In the lab, YNbO4 (monoclinic fergusonite, C2/c) shows a band gap of 4.55 eV (powder, UV-vis diffuse reflectance). Within DFT (PBE), YNbO4 in #119 is found to have a calculated band-gap energy of 1.95 eV.